According to hybrid DFT (HSE06), PbS$_2$O$_7$ [P$\bar{1}$, #2] has a calculated E$_{gap}$ of 6.12 eV.

At the GW (G₀W₀@HSE06) level, KSi [I$\bar{4}$3m, #217] (start: HSE06) shows a calculated E$_{gap}$ of 2.60 eV.

According to hybrid DFT (HSE06), Al4CO4 [Cmc21] has a calculated E$_{gap}$ of 4.71 eV.

At the hybrid DFT (HSE06) level, NaAgTe [P-6m2] shows a calculated E$_{gap}$ of 0.70 eV.

At the hybrid DFT (HSE06) level, Li$_2$SrMgF$_6$ [R3, #146] shows a calculated E$_{gap}$ of 9.49 eV.

According to DD-RSH-CAM with spin-orbit coupling, Hg$_2$BrCl [I4mm, #107] has a calculated E$_{gap}$ of 3.59 eV.

According to r2SCAN+U, Cs3Cr2F12 [R3m] has a calculated E$_{gap}$ of 0.00 eV.

According to DFT-PBE, Ag$_3$GdCl$_6$ [R$\bar{3}$, #148] has a calculated E$_{gap}$ of 1.72 eV.

According to hybrid DFT (HSE06), CsBaSb [F$\bar{4}$3m, #216] has a calculated E$_{gap}$ of 1.46 eV.

At the hybrid DFT (HSE06) level, Ag$_2$YTe$_2$I [R3m, #160] shows a calculated E$_{gap}$ of 1.97 eV.

At the DFT (r2SCAN) level, Sr$_4$Zn$_2$Sn$_3$N$_8$ [P$\bar{3}$m1, #164] shows a calculated E$_{gap}$ of 0.89 eV.

According to hybrid DFT (HSE06), wolframite InTaO$_4$ [P2/c, #13] has a calculated E$_{gap}$ of 5.34 eV.

According to hybrid DFT (HSE06), PdB2S4 [P42/mnm] has a calculated E$_{gap}$ of 1.87 eV.

According to DFT (r2SCAN), YMg$_2$Si$_2$ [P4$_2$/mnm, #136] has a calculated E$_{gap}$ of 0.00 eV.

At the r2SCAN+rVV10 level, Cr$_5$S$_3$Cl$_4$ [Cm, #8] shows a calculated E$_{gap}$ of 0.00 eV.

At the hybrid DFT (HSE06) level, KGeCl$_3$ [P2$_1$2$_1$2$_1$, #19] shows a calculated E$_{gap}$ of 4.17 eV.

At the HSE06+D3 level, NaSbTe$_2$ [R$\bar{3}$m, #166] shows a calculated E$_{gap}$ of 1.19 eV. When NaSbTe2 (alloy, Fm-3m) is measured, the band gap is 0.47 eV.

At the DFT-PBE level, SrRu$_2$GaGe [Fdd2, #43] shows a calculated E$_{gap}$ of 0.00 eV.

At the DFT-PBE level, Rb$_2$HfF$_6$ [P$\bar{3}$m1, #164] shows a calculated E$_{gap}$ of 7.05 eV.

At the hybrid DFT (HSE06) level, CsRbPtP$_2$ [Cmcm, #63] shows a calculated E$_{gap}$ of 1.59 eV.

At the r2SCAN+rVV10 level, Cu$_2$MoSe$_4$ [P$\bar{4}$2m, #111] shows a calculated E$_{gap}$ of 0.83 eV.

According to r2SCAN+rVV10, Pb$_2$PtI$_6$ [P2$_1$/c, #14] has a calculated E$_{gap}$ of 1.52 eV.

At the HSE06+D3 level, B$_4$Se$_5$S [P2$_1$/c, #14] shows a calculated E$_{gap}$ of 2.41 eV.

At the DFT (r2SCAN) level, Hf$_3$As [C2/c, #15] shows a calculated E$_{gap}$ of 0.00 eV.